Compound, Space group, Case, Functional, Remark, Result, observed
orthorhombic iron disulphide, -, +2% biaxial strain in the (001) plane, GGA-PBE, -, V/N 14 Å3/atom, unstrained FeS2 (Pnnm): volume = 13.61 Å³/atom (diffraction)
MnNi2Cl6, -, sheet, HSE, -, total magnetic moment per atom 1.0 Bohr magnetons per atom, -
Ti2RuCu, P4mm, -, GGA-PBEsol, without LO-TO splitting, highest phonon wavenumber at q = 0 (without LO–TO splitting) 306 cm-1, -
CuSiN2, I-42d, at 2.5 GPa, GGA-PBE, -, V/N 10 Å3/atom, -